[PBE] BaSrTe2 (P4/mmm): ε_s = 13.4
[r2SCAN] ordered In0.6Al0.4As(11-20) slab (R3m, no. 160), t_film = 6.3 Å: ionisation energy = 5.35 eV
[r2SCAN] SnSiGe2 (R3m), neutral Ge-on-Si antisite, 28-atom cell: electronic density of states near the Fermi level (within about 0.4 eV) = 0.050 states/eV per atom
[PBEsol] magnesium antimonide (P-3m1, no. 164), neutral Mg monovacancy (VMg) (7-fold site), 30-atom simulation cell: calculated E_LUMO − E_HOMO = 0.000 eV
[PBEsol] L21 AlFe2Mn (remark: not the ground state): a = 5.600 Å; vs observed: a = 5.836 Å (experiment)
[PBE+rVV10L] Ti3MoCN (Imm2), (010) surface, 8.4 Å film: work function φ = 3.73 eV
[r2SCAN] Ba2HfO9SrTi2 (Cmmm, no. 65): mean atomic volume = 13.1 Å^3/atom
[PBEsol] Al2NP(11-20) slab (P3m1, no. 156), t_film = 3.5 Å: ionisation energy = 5.77 eV